Computed values

Q: What does revPBE give for CrNSiW (space group No. 25) (using the WMoSiN cell parameters)?
A: The net magnetic moment is 0.33 μB/atom.

Task: estimate the PBE+U result for rutile CoF2 (biaxially strained by -4.5% in the (001) plane, cell otherwise fixed).
Answer: net magnetic moment 0.00 μB/atom

Task: estimate the r²SCAN+D3(BJ)-ATM result for HfO8TiV2 (space group No. 44).
Answer: net magnetic moment 0.17 μB/atom

Measurements on EuTiO3 (I4/mcm) find a saturation moment per atom of 1.386 μB (powder, in a saturating field, 1.3 K, saturation magnetisation above 1.4 T).
Q: What does rSCAN give for EuTiO3 (space group Pm-3m)?
A: The net magnetic moment is 1.39 μB/atom.

Task: estimate the PBEsol result for CrO4W (space group No. 65).
Answer: net magnetic moment 0.00 μB/atom

When MnNi2Sn (Fm-3m) is measured, the saturation moment per atom is 1.012 μB (saturation magnetisation).
Task: estimate the TPSS result for Heusler MnNi2Sn (space group Fm-3m).
Answer: net magnetic moment 1.04 μB/atom

Q: What does PBE give for CoInNi (space group No. 194) (P = 8 GPa) (remark: doubtful)?
A: The net magnetic moment is 0.25 μB/atom.

Task: estimate the LDA result for LiFeF3 (space group Cmc21) (-1.2% biaxial strain in the (001) plane).
Answer: net magnetic moment 0.00 μB/atom

Q: What does PBE+U give for RbFeBO3 (space group P212121)?
A: The net magnetic moment is 0.00 μB/atom.

Q: What does r2SCAN give for CuMnO6V2 (space group No. 146)?
A: The net magnetic moment is 0.60 μB/atom.

Q: What does LDA give for CuMnSeTe (space group No. 42) (remark: not the ground state)?
A: The net magnetic moment is 0.01 μB/atom.

When CoFe (CsCl type (B2), Pm-3m) is measured, the saturation moment per atom is 2.35 μB (atomically ordered).
Q: What does rSCAN give for CoFe (space group No. 65)?
A: The net magnetic moment is 2.31 μB/atom.